First-principles data

Compound, Space group, System, Theory, Remark, Result, experiment
Zr3PtPdNiAl3, No. 174, -, r2SCAN, -, unit-cell edge length a 7.068 Å; c-axis lattice parameter 3.554 Å; crystallographic density Dx 7.719 g/cc; ⟨dNN⟩ 2.637 Å, -
Ti2MoWPt2Al10, No. 42, at 5 GPa, r2SCAN, -, unit-cell edge length a 7.299 Å; unit cell dimension b 7.597 Å; c-axis lattice parameter 16.89 Å; crystallographic density Dx 7.345 g/cc; ⟨dNN⟩ 2.637 Å; mean bond length between the Ti site and its 12 nearest neighbours 2.755 Å, -
Mo5Cr, No. 12, -, r2SCAN, -, "unit-cell edge length a 9.822 Å; unit cell dimension b 3.111 Å; c-axis lattice parameter 6.214 Å; crystallographic density Dx 9.800 g/cc; ⟨dNN⟩ 2.668 Å; ∠(a, c) of the conventional cell 108.4 degrees", -
Ba3La4O9, No. 146, -, PBEsol, -, unit-cell edge length a 6.302 Å; c-axis lattice parameter 26.83 Å; crystallographic density Dx 6.000 g/cc; ⟨dNN⟩ 2.388 Å, -
TiSe, No. 62, -1.2% biaxial strain in the (001) plane, r2SCAN, -, unit-cell edge length a 6.388 Å; unit cell dimension b 3.439 Å; c-axis lattice parameter 6.303 Å; crystallographic density Dx 6.084 g/cc; ⟨dNN⟩ 2.526 Å; minimum first-shell coordination distance d_min of Ti 2.526 Å, "TiSe (Pnma): a = 6.462, b = 3.494, c = 6.222 Å (diffraction, on the paper's own axes)"
CaTeF6, No. 12, -, r2SCAN, doubtful: two programs disagree under PBEsol, unit-cell edge length a 10.26 Å; c-axis lattice parameter 5.912 Å; ⟨dNN⟩ 2.097 Å, -
TaNbRu2Cu4, No. 25, +1% uniaxial strain along [001], r2SCAN, -, unit-cell edge length a 3.624 Å; unit cell dimension b 3.895 Å; c-axis lattice parameter 7.757 Å; crystallographic density Dx 11.07 g/cc; ⟨dNN⟩ 2.595 Å; minimum first-shell coordination distance d_min of Ta 2.533 Å, -
tetragonal SrHfO3, I4/mcm, -, HSE06, -, unit-cell edge length a 5.731 Å; c-axis lattice parameter 8.254 Å; crystallographic density Dx 7.697 g/cc; ⟨dNN⟩ 2.176 Å, "SrHfO3 (orthorhombic perovskite, Pnma): density 7.6 g/cm³"
GaAl5P6, No. 157, -, PBEsol, -, unit-cell edge length a 6.680 Å; c-axis lattice parameter 6.338 Å; crystallographic density Dx 2.647 g/cc; ⟨dNN⟩ 2.363 Å; minimum first-shell coordination distance d_min of Ga 2.360 Å; maximum first-shell Ga–neighbour separation r_max 2.366 Å, -
VPt2S2Se4, No. 164, no spin, r2SCAN+D3(BJ), -, unit-cell edge length a 3.586 Å; c-axis lattice parameter 16.32 Å; crystallographic density Dx 7.504 g/cc; ⟨dNN⟩ 2.469 Å, -
Y6SiC2I6, No. 12, -, r2SCAN+D3(BJ), -, "unit-cell edge length a 6.882 Å; unit cell dimension b 11.92 Å; c-axis lattice parameter 10.76 Å; crystallographic density Dx 5.189 g/cc; ⟨dNN⟩ 2.791 Å; ∠(a, c) of the conventional cell 102.3 degrees", -
Cr2Te2BrI, No. 25, spins ferromagnetic, rev-vdW-DF2, -, unit-cell edge length a 3.814 Å; unit cell dimension b 5.442 Å; c-axis lattice parameter 8.044 Å; crystallographic density Dx 5.629 g/cc; ⟨dNN⟩ 2.652 Å, -
Ba2TiTaO6, No. 225, at 4.5 GPa, r2SCAN, -, unit-cell edge length a 8.044 Å; crystallographic density Dx 7.651 g/cc; ⟨dNN⟩ 2.176 Å; minimum first-shell coordination distance d_min of Ti 2.013 Å; maximum first-shell Ti–neighbour separation r_max 2.013 Å; relative volume variation -2.352 %, -
Rh7Sn3, No. 12, at 9 GPa, r2SCAN, -, unit-cell edge length a 14.09 Å; unit cell dimension b 3.996 Å; c-axis lattice parameter 5.501 Å; crystallographic density Dx 11.98 g/cc; ⟨dNN⟩ 2.671 Å; minimum first-shell coordination distance d_min of Rh 2.608 Å, -
KTlO, No. 12, +1.6% uniaxial strain along [100], HSE06, -, unit-cell edge length a 13.27 Å; unit cell dimension b 3.633 Å; c-axis lattice parameter 6.320 Å; crystallographic density Dx 5.933 g/cc; ⟨dNN⟩ 2.454 Å; minimum first-shell coordination distance d_min of O 2.333 Å, "KTlO (C2/m): a = 12.87, b = 3.621, c = 6.286 Å (structure determination, on the paper's own axes)"
YAu2Zn5, Immm, +1.5% biaxial strain in the (001) plane, r2SCAN, -, unit-cell edge length a 3.779 Å; unit cell dimension b 7.585 Å; c-axis lattice parameter 9.985 Å; crystallographic density Dx 9.397 g/cc; ⟨dNN⟩ 2.641 Å; minimum first-shell coordination distance d_min of Au 2.579 Å, -
GaInO3, No. 160, -, r2SCAN, -, unit-cell edge length a 3.337 Å; c-axis lattice parameter 18.95 Å; crystallographic density Dx 6.342 g/cc; ⟨dNN⟩ 2.036 Å, -
As3N5, No. 15, at 10 GPa, r2SCAN, doubtful: the cell's symmetry or starting geometry may have kept it from a lower structure, unit-cell edge length a 9.290 Å; unit cell dimension b 5.333 Å; c-axis lattice parameter 9.129 Å; crystallographic density Dx 4.923 g/cc; ⟨dNN⟩ 1.736 Å; minimum first-shell coordination distance d_min of As 1.649 Å, -
Sc6SnGeS4, C2/m, +2% uniaxial strain along [010], r2SCAN, -, unit-cell edge length a 20.02 Å; unit cell dimension b 3.805 Å; c-axis lattice parameter 6.537 Å; crystallographic density Dx 4.160 g/cc; ⟨dNN⟩ 2.648 Å; minimum first-shell coordination distance d_min of Ge 2.715 Å, -
Fe3Sn2, No. 166, +1% uniaxial strain along [0001], PBEsol, -, unit-cell edge length a 5.239 Å; c-axis lattice parameter 19.63 Å; crystallographic density Dx 8.645 g/cc; ⟨dNN⟩ 2.567 Å; minimum first-shell coordination distance d_min of Sn 2.624 Å; maximum first-shell Sn–neighbour separation r_max 3.027 Å, "unstrained Fe3Sn2 (rhombohedral, R-3m): a = 5.344, c = 19.845 Å"
C12H8N2Te4, No. 2, +1% biaxial strain in the (001) plane, r2SCAN+D3(BJ), -, unit-cell edge length a 3.497 Å; unit cell dimension b 9.457 Å; c-axis lattice parameter 10.52 Å; crystallographic density Dx 3.371 g/cc; ⟨dNN⟩ 1.345 Å; minimum first-shell coordination distance d_min of Te 1.704 Å, -
Ba2Mn2Rh2As3P, No. 5, at 1.5 GPa, r2SCAN, -, unit-cell edge length a 5.686 Å; unit cell dimension b 12.40 Å; c-axis lattice parameter 5.690 Å; crystallographic density Dx 7.001 g/cc; ⟨dNN⟩ 2.519 Å; minimum first-shell coordination distance d_min of Rh 2.259 Å, -
monoclinic W18O49, -, -, r2SCAN, -, "unit-cell edge length a 14.05 Å; unit cell dimension b 3.786 Å; c-axis lattice parameter 17.72 Å; crystallographic density Dx 7.708 g/cc; ⟨dNN⟩ 1.885 Å; ∠(a, c) of the conventional cell 110.7 degrees", "a = 18.334, b = 3.786, c = 14.044 Å (diffraction structure determination, on the paper's own axes), density 7.78 g/cm³ (γ-tungsten oxide (WO2.72), monoclinic, X-ray)"
Ti3Si4C7, R3m, +0.8% biaxial strain in the (0001) plane, r2SCAN, -, unit-cell edge length a 3.191 Å; c-axis lattice parameter 55.47 Å; crystallographic density Dx 3.464 g/cc; ⟨dNN⟩ 1.931 Å; minimum first-shell coordination distance d_min of C 1.883 Å; maximum first-shell C–neighbour separation r_max 2.085 Å, -
Fe2Si, No. 164, -, PBEsol, -, unit-cell edge length a 3.885 Å; c-axis lattice parameter 4.777 Å; crystallographic density Dx 7.435 g/cc; ⟨dNN⟩ 2.360 Å, "a = 3.978, c = 5.069 Å (single crystal, single-crystal X-ray diffraction); Fe2Si (phase not stated): density 7 g/cm³"
La5As4Bi, No. 166, -, r2SCAN, -, unit-cell edge length a 4.432 Å; c-axis lattice parameter 54.73 Å; crystallographic density Dx 6.438 g/cc; ⟨dNN⟩ 3.120 Å, -
HgIn4Sb4Se, No. 160, -0.8% uniaxial strain along [11-20], r2SCAN, -, unit-cell edge length a 4.612 Å; c-axis lattice parameter 55.92 Å; crystallographic density Dx 5.961 g/cc; ⟨dNN⟩ 2.765 Å; minimum first-shell coordination distance d_min of Se 2.616 Å; maximum first-shell Se–neighbour separation r_max 2.830 Å, -
RaAs2O6, P-31m, +1.6% uniaxial strain along [1-100], HSE06, -, unit-cell edge length a 4.956 Å; c-axis lattice parameter 6.013 Å; crystallographic density Dx 6.196 g/cc; ⟨dNN⟩ 1.939 Å; minimum first-shell coordination distance d_min of Ra 2.750 Å; maximum first-shell Ra–neighbour separation r_max 2.757 Å, -
La4Bi3Te, No. 13, +1% biaxial strain in the (100) plane, r2SCAN, -, unit-cell edge length a 8.041 Å; unit cell dimension b 9.460 Å; c-axis lattice parameter 8.191 Å; crystallographic density Dx 7.426 g/cc; ⟨dNN⟩ 3.305 Å; minimum first-shell coordination distance d_min of Bi 3.293 Å, -
In2Al5P6As, No. 160, -0.75% biaxial strain in the (11-20) plane, HSE06, -, unit-cell edge length a 3.956 Å; c-axis lattice parameter 67.69 Å; crystallographic density Dx 3.374 g/cc; ⟨dNN⟩ 2.379 Å; minimum first-shell coordination distance d_min of As 2.429 Å; maximum first-shell As–neighbour separation r_max 2.611 Å, -
Y2C3N6, C2/m, -, HSE06, -, "unit-cell edge length a 14.28 Å; unit cell dimension b 3.786 Å; c-axis lattice parameter 5.206 Å; crystallographic density Dx 3.534 g/cc; ⟨dNN⟩ 1.421 Å; ∠(a, c) of the conventional cell 96.02 degrees", -
Li2SOH2, No. 31, -, HSE06, -, unit-cell edge length a 5.505 Å; unit cell dimension b 4.709 Å; c-axis lattice parameter 5.127 Å; crystallographic density Dx 1.598 g/cc; ⟨dNN⟩ 1.433 Å, -